Calculated properties

PBE+D3(BJ) gives In2PAs [Pmn21] (remark: without LO-TO splitting) a top zone-centre optical mode of 316 1/cm.

PBE+U predicts that SrVSi3O9 [P-6c2] has a cell volume per atom of 13.1 Å³/atom.

LAK predicts that NiRhRu2 [P2/m] (lattice parameters set to Ru2CoNi values) has a DOS near EF (about ±0.2 eV) of 1.456 states/eV per atom and an average Fermi velocity of 2.542 10⁵ m/s.

In experiments on ZrN (Fm-3m), the volume is 11.99 Å³/atom (diffraction). r²SCAN predicts that ZrN [P63/mmc] has a cell volume per atom of 12.1 Å³/atom.

r²SCAN predicts that C5HfTa2W2 [C2/m] has a cell volume per atom of 11.1 Å³/atom.

PBE predicts that SrNiAs [P213] has a cell volume per atom of 21.9 Å³/atom.

As measured, In2O3 (bixbyite, Ia-3) has a formation enthalpy of -926 kJ/mol. r2SCAN+D4 gives In2O3 [Pnma] (remark: doubtful: it includes the strain energy of another functional's geometry) a formation energy from the elements of -1.71 eV/atom.

HSE06 gives O5ReY2 [P4/n] a calculated band gap of 1.98 eV.

PBEsol gives gamma-N5P3 (pressure: 4 GPa) a largest P–ligand distance in the first coordination shell of 1.740 Å and a change in cell volume of -3.321 %.

r²SCAN gives GeSi3O8 [C2] (at 16 GPa) a calculated Eg (direct) of 5.683 eV.

PET-OMAD-S (machine-learned potential) predicts that B4N3P [P3m1] has a formation energy from the elements of -0.76 eV/atom.

PBEsol gives Mg2O6SnTi [Pmm2] a calculated Eg (direct) of 2.338 eV.

r²SCAN gives Zr10AlPb6Sn [P-31m] (+2.25% uniaxial strain along [11-20]) a calculated band gap of 0.00 eV.

PBE predicts that CsKTeCl6 [F-43m] (+1% uniaxial strain along [110]) (remark: doubtful) has an effective mass of electrons of 0.68 m0.

PBE gives TiIrAl2 [I4/mmm] a cell volume per atom of 14.8 Å³/atom.

Experimentally, AsGa (F-43m) has a Knoop hardness of 731 kgf/mm² (298 K), a longitudinal speed of sound of 5.2 km/s (cubic), a transverse speed of sound of 3.35 km/s (300 K) and a Debye temperature of 358 K (single crystal, 200 K, calorimetric). GFN1-xTB (tight binding) predicts that zinc-blende AsGa [F-43m] has a calculated Vickers hardness (empirical relation) of 4.361 GPa, a longitudinal sound speed in the polycrystalline material of 4.354 km/s, an aggregate shear-wave velocity VS of 2.407 km/s and a Debye temperature (elastic) of 276.5 K.

PET-OMAD-S (machine-learned potential) gives MgLaTl [P-62m] (+1.6% uniaxial strain along [11-20], other dimensions held) a ΔE vs. the undeformed cell of 0.980 meV/atom and a uniaxial tensile stress (negative in compression) of 0.860 GPa.

PBEsol predicts that Cu2SSnTe3Zn [P1] (remark: doubtful) has a DOS near EF (about ±0.2 eV) of 0.046 states/eV per atom.

Experiment gives AlO3Y (P63/mmc) a volume of 12.34 Å³/atom (diffraction). revPBE gives AlO3Y [R-3c] a cell volume per atom of 10.6 Å³/atom.

PBE+D3(BJ) predicts that BiSbTe4 [P-6m2] has a cell volume per atom of 30.8 Å³/atom.

r2SCAN+rVV10 predicts that AsNb [Fm-3m] has a DOS near EF (about ±0.2 eV) of 0.859 states/eV per atom and an average Fermi velocity of 5.722 10⁵ m/s.

PBEsol+D3(BJ) gives CsBa2PCl2 [P-6m2] a formation energy from the elements of -1.80 eV/atom.

rev-vdW-DF2 predicts that S5SeSn2V [P3m1] (-1.6% axial strain in the [1-100] direction) has a net spin moment of 0.11 μB/atom.

In experiments on Fe0.5Ni0.5 (alloy, Fm-3m), the ordered moment is 2.6 μB (for Fe, neutron diffraction and magnetometry). WC gives tetrataenite (FeNi) (Cmmm starting structure) a DOS near EF (about ±0.2 eV) of 0.626 states/eV per atom, a spin polarisation near the Fermi level of -28.04 % and a maximum spin magnetic moment on a single atom of 2.543 Bohr magnetons.

PBEsol predicts that Rb2SrSnIBr5 [Pmmm] (at 2 GPa) has a largest Rb–ligand distance in the first coordination shell of 4.207 Å and a change in cell volume of -8.213 %.

PBEsol predicts that hcp La [P63/mmc] has a DOS near EF (about ±0.2 eV) of 1.782 states/eV per atom.

SevenNet-l3i5 (machine-learned potential) gives O6Se2TiZr3 [Pm] a formation energy from the elements of -2.60 eV/atom.

PBE gives Hf3TiN4 [C2/m] (+1.5% biaxial strain in the (010) plane) a largest Hf–ligand distance in the first coordination shell of 2.332 Å and a relative change in the (010) interplanar spacing of -0.968 %.

Measurements on unstrained WO3 (phase not stated) find a band gap of 2.8 eV (indirect, approximate). GW (G0W0 from PBE) predicts that WO3 [P4/nmm] (+0.75% uniaxial strain along [001]) has a calculated band gap of 1.14 eV.

PBEsol predicts that LuMgOsY [F-43m] has a unit cell dimension a of 6.913 Å, a density of 9.618 g/cc and a ⟨dNN⟩ of 2.993 Å.

PBE predicts that CdSe2Sn [R-3m] (lattice parameters set to PbSnSe2 values) has a min. optical phonon freq. at Γ (imag. as negative) of -60.96 1/cm.

PBE predicts that CNb [P-6m2] (lattice parameters set to WC values) has a DOS near EF (about ±0.2 eV) of 0.671 states/eV per atom and an average Fermi velocity of 4.354 10⁵ m/s.